DFT results

Crystal  Symmetry  Functional  Result  observed
As4 Li3 Mn4  P-42m, tetragonal  r2SCAN meta-GGA  cell volume per atom 19.3 Å3/atom  -
Lu2 Mo1 O10 Se2  P-1, triclinic  r2SCAN meta-GGA  E_form -2.27 eV per atom  -
Ru3 Sn7  Im-3m, cubic  r2SCAN meta-GGA  calculated VBM–CBM gap 0.00 eV  band gap 0 eV (metallic, no gap)
AcCuCl4  I41/a  HSE06 hybrid DFT  calculated VBM–CBM gap 4.51 eV  -